HISS run on trigonal CsTa3O6(SeO3)2 (#164), on the r2SCAN structure finished: calculated lowest direct bandgap = 4.96 eV
HSE06+D3 run on hexagonal Ca5(PO4)3F (#176) finished: lattice parameter a = 9.293 angstrom, c-axis length = 6.817 angstrom; vs measured: a = 9.368, c = 6.884 Å (fluorapatite, 298 K, X-ray diffraction)
HSE06 hybrid DFT run on triclinic K2Mo2O7 (#2) finished: calculated lowest direct bandgap = 5.06 eV
DFT-LDA run on CsBa2SnS4Cl (P21/c) finished: formation enthalpy = -1.67 eV/atom
revPBE+D3 run on fcc Ca (#225) finished: C33 = 22.5 GPa, C44 = 13.9 GPa, C66 = 13.9 GPa; vs measured: C44 14 GPa (single crystal)
G₀W₀@r2SCAN run on trigonal Cs3Sb2Br9 (#164), on the r2SCAN+rVV10 structure finished: calculated VBM–CBM gap = 3.18 eV; vs measured: optical gap 2.3 eV (powder)
r2SCAN0 run on rhombohedral Bi2Se3 finished: orientation-averaged shear modulus G = 14.9 GPa, aggregate Young's modulus = 37.6 GPa, Poisson's ratio (polycrystalline average) = 0.260, C11 = 82.4 GPa, C12 = 23.6 GPa, C13 = 12.2 GPa; vs measured: Bi2Se3 (R-3m): Young's modulus 110.2 GPa (Se-deficient, Bi-rich, c-axis-oriented film on InP(111), nanoindentation)
OFR2 run on tetragonal CuAlTe2 (#122) finished: calculated VBM–CBM gap = 1.41 eV; vs measured: band gap 2.06 eV (chalcopyrite, 300 K)
r2SCAN+rVV10 run on tetragonal BiOI (remark: the highest of several in any direction) finished: LO(Γ) frequency = 497 1/cm
LAK run on α-KHF2 (#140) finished: V/N = 12.8 Å^3/atom; vs measured: volume 13.68 Å³/atom (diffraction)
DFT (PBEsol) run on rhombohedral BiSbTeSe2 (#160) finished: formation enthalpy = -0.28 eV/atom
r2SCAN+rVV10, corrected for spin-orbit coupling run on Cs2SnI6 double perovskite finished: formation enthalpy = -1.07 eV/atom
MS2 run on rock-salt PbTe finished: v_L = 3.10 km/s, transverse acoustic velocity = 1.81 km/s, Θ_D = 175 K; vs measured: longitudinal speed of sound 2900 m/s (NaCl type), transverse speed of sound 1600 m/s (NaCl type), Debye temperature 135.2 K (rocksalt, powder X-ray diffraction)
r2SCANh run on monoclinic KEuGeS4 (#4) finished: net spin moment = 0.86 μB/atom
HSEsol run on layered LiCoO2 finished: calculated lowest direct bandgap = 4.29 eV
BLYP run on monoclinic CaSnSiO5 (#15) finished: static k value = 18.8; vs measured: static permittivity 11.4 (polycrystal, microwave dielectric measurement)
rev-vdW-DF2 run on CdI2-type NiTe2 finished: v_L = 3.55 km/s, transverse acoustic velocity = 1.93 km/s, Θ_D = 221 K
vdW-DF-cx run on spinel Er2CdS4 finished: formation enthalpy = -1.73 eV/atom
HSE06 hybrid DFT run on orthorhombic BaHgSe2 (#26) finished: calculated lowest direct bandgap = 1.66 eV; vs measured: band gap 1.56 eV (optical diffuse reflectance spectroscopy)
revPBE+D3 run on rutile TiO2 (P42/mnm) finished: calculated lowest direct bandgap = 1.88 eV; vs measured: smallest direct gap 3.2 eV (rutile)
r2SCAN meta-GGA run on TiMn2 (P63/mmc) finished: formation enthalpy = -0.13 eV/atom; vs measured: formation enthalpy -86.75 kJ/mol (298 K, drop calorimetry)
r2SCAN meta-GGA run on Heusler Co2TiSn (#225) finished: formation enthalpy = -0.37 eV/atom; vs measured: formation enthalpy -154 kJ/mol (powder, 298 K, high-temperature direct synthesis calorimetry)
r2SCAN0 run on AsSeI (P21/c) finished: calculated lowest direct bandgap = 3.40 eV
revPBE run on tetragonal Na3WO4Cl (#129) finished: V/N = 18.4 Å^3/atom; vs measured: volume 16.83 Å³/atom (293 K, diffraction)
r2SCAN+rVV10 run on Cs2ZnSn3Se8 (P212121) finished: lattice parameter a = 7.833 angstrom, lattice parameter b = 12.569 angstrom, c-axis length = 18.417 angstrom; vs measured: a = 7.815, b = 12.653, c = 18.375 Å (293 K, diffraction, on the paper's own axes)
HSE06+D3 run on monoclinic Li2ZrO3 finished: V/N = 9.6 Å^3/atom
rev-vdW-DF2 run on tetragonal CeRu2Si2 (#139) finished: V/N = 16.9 Å^3/atom; vs measured: volume 17.15 Å³/atom (diffraction)
PET-OMat (a learned potential that was trained on PBE), at its own relaxed structure and not DFT's run on β-Mg2Si finished: V/N = 21.5 Å^3/atom; vs measured: volume 21.34 Å³/atom (diffraction)
vdW-DF2 run on orthorhombic Ba2BiInSe5 (#36) finished: lattice parameter a = 4.480 angstrom, lattice parameter b = 19.973 angstrom, c-axis length = 13.686 angstrom; vs measured: a = 4.328, b = 19.117, c = 13.181 Å (293 K, diffraction, on the paper's own axes)
BLYP run on monoclinic TiS3 (#11) (remark: it relaxed far from the starting structure) finished: lattice parameter a = 5.202 angstrom, lattice parameter b = 3.489 angstrom, c-axis length = 14.203 angstrom, angle between the a and c axes = 92.08 degrees; vs measured: a = 4.968, b = 3.401, c = 8.81 Å (295 K, powder X-ray diffraction, on the paper's own axes)
rev-vdW-DF2 run on cubic Gd2O3 finished: V/N = 15.8 Å^3/atom; vs measured: volume 15.80 Å³/atom (293 K, diffraction)
r2SCANh run on sursassite Mn2Al3Si3O11(OH)3 finished: Mn spin moment = 4.28 μ_B